Computed values

* Na2MoBr6 (No. 148), uniaxially strained by -1.5% along [11-20]: HSE06 hybrid DFT net moment 0.22 μB/atom
* NiPSe3 (nickel phosphorus triselenide) (No. 12), +2.4% (001) biaxial strain: rVV10 (remark: not the ground state) net moment 0.34 μB/atom
* Gd3Pd2Rh4In3 (No. 44): DFT (PBEsol) net moment 1.79 μB/atom
* anti-ThCr2Si2-type Gd2BiO2, uniaxially strained by +0.5% along [001]: HSE06 hybrid DFT net moment 2.80 μB/atom
* monoclinic wolframite-type copper(II) tungstate, +2% (010) biaxial strain: vdW-DF-cx (remark: not the ground state; doubtful: the run may have ended in a false, metastable or unconverged electronic or spin state) net moment 0.00 μB/atom
* TmBi2O4Br (No. 123), +1.5% biaxial (001) strain at constant perpendicular cell length: v2-sregTM net moment 0.25 μB/atom
* Pb2FeWO6 (Fm-3m): LAK net moment 0.40 μB/atom
* quaternary Heusler MnCoNiSn (No. 216): r2SCAN meta-GGA net moment 1.49 μB/atom; vs measured: saturation moment per atom = 1.2 μB (5 K, magnetisation isotherm to 50 kOe)
* CmNi2 (No. 227): DFT-LDA (remark: not the ground state) net moment 2.31 μB/atom
* FeAl (iron monoaluminide) (No. 74), at 6 gigapascals: DFT (PBEsol) net moment 0.00 μB/atom
* Pd8NiPt (No. 65): DFT (PBEsol) (remark: doubtful) net moment 0.26 μB/atom
* CuV2O4 (Fd-3m): r2SCAN meta-GGA (remark: not the ground state) net moment 0.43 μB/atom